Computed values

crystal; space group; system; theory; remark; result; measured
VO2; I4_1/a, no. 88; lattice parameters set to NbO2 values; r²SCAN; -; net magnetic moment 0.33 μB/atom; -
CdCu3S4; Amm2, no. 38; -; PBEsol; -; density of states within about 0.2 eV of the Fermi level 0.788 states/eV per atom; -
CoNi2RhAl4; Pmmm; -; PBEsol; -; "lattice constant a 2.886 Å; lattice constant b 5.765 Å; lattice constant c 5.776 Å; density 6.690 g/cm³; mean distance to the nearest neighbour 2.479 Å"; -
Rb2WCl6; Fm-3m, no. 225; -; PBE; -; "Poisson's ratio (Hill average) 0.289; longitudinal speed of sound in a polycrystal 2.247 km/s; transverse speed of sound in a polycrystal 1.225 km/s; elastic Debye temperature 131.7 K"; -
Hf2WVO8; Cmmm, no. 65; under biaxial strain of -1% in the (100) plane; PBEsol; -; net magnetic moment 0.25 μB/atom; -
NbAs; I4_1md, no. 109; under biaxial strain of -1.5% in the (100) plane; PBEsol; -; "lattice constant c 11.42 Å; density 8.258 g/cm³; mean distance to the nearest neighbour 2.589 Å; shortest distance from Nb to its first shell of neighbours 2.581 Å; longest distance from Nb to its first shell of neighbours 2.600 Å; strain normal to the (100) plane 1.517 %"; unstrained NbAs (tetragonal, I41md): a = 3.454, c = 11.684 Å (powder, 300 K, synchrotron XRD), density = 7.93 g/cm³
LaSc2S4Br; P4/mmm; +1.5% shear strain between [001] and [100]; PBEsol; -; lowest optical phonon at the zone centre (negative if imaginary) 18.65 cm⁻¹; -
ZnCdC2O6; R-3, no. 148; -; PBEsol; -; "lowest optical phonon at the zone centre (negative if imaginary) 119.4 cm⁻¹; mean electronic relative permittivity 3.448; long-wavelength refractive index (mean over directions) 1.857; birefringence (extraordinary less ordinary index) -0.255"; -
Zr2TiSnTe8; P2/m; -; r²SCAN; -; density of states within about 0.4 eV of the Fermi level 0.371 states/eV per atom; -
AgCuSn2; Pnnm, no. 58; -; WC; without LO-TO splitting; highest zone-center phonon frequency 224 cm-1; -
VNbCN; P4/mmm, no. 123; +2.4% biaxial (001) strain at constant perpendicular cell length; RPBE; -; calculated band gap 0.00 eV; -
Zr3S2Se4; C2/m; on the lattice of Sn3S2Se4; LDA; -; calculated band gap 0.24 eV; -